Computed values

SiC [P3m1] by GFN1-xTB (tight binding) => elastic constant C44 103.5 GPa, Poisson's ratio (Hill) 0.238, aggregate compressional wave velocity VP 11.31 km/s, transverse acoustic velocity vT in polycrystalline form 6.626 km/s, elastic Debye temperature θD 969.4 K; vs experimental value: SiC (3-layer polytype, F-43m): Debye temperature = 1110 K (calorimetric, T→0 limit from published cryogenic heat capacities); SiC (P63mc): transverse speed of sound = 7.62 km/s (ceramic, pressureless sintered Regular Hexoloy, residual porosity, density 3.152 g/cm3, ultrasonic); SiC (alpha, P63mc): Poisson's ratio = 0.14 (ceramic, 298 K, hot-pressed); SiC (phase not stated): longitudinal speed of sound = 11.6 km/s
Zn2SnHfO6 [R3] by SevenNet-l3i5 (machine-learned potential) => elastic constant C44 65.77 GPa, Poisson's ratio (Hill) 0.313, aggregate compressional wave velocity VP 5.904 km/s, transverse acoustic velocity vT in polycrystalline form 3.079 km/s, elastic Debye temperature θD 450.2 K
Mo2CrTiN4 [P-3m1] by MACE-MPA-0 (machine-learned potential) => elastic constant C44 156.2 GPa, Poisson's ratio (Hill) 0.306, aggregate compressional wave velocity VP 9.053 km/s, transverse acoustic velocity vT in polycrystalline form 4.782 km/s, elastic Debye temperature θD 748.1 K
V2Si [I4/mmm] by PET-OMat-S (machine-learned potential) => elastic constant C44 88.15 GPa, Poisson's ratio (Hill) 0.310, aggregate compressional wave velocity VP 7.345 km/s, transverse acoustic velocity vT in polycrystalline form 3.851 km/s, elastic Debye temperature θD 543.8 K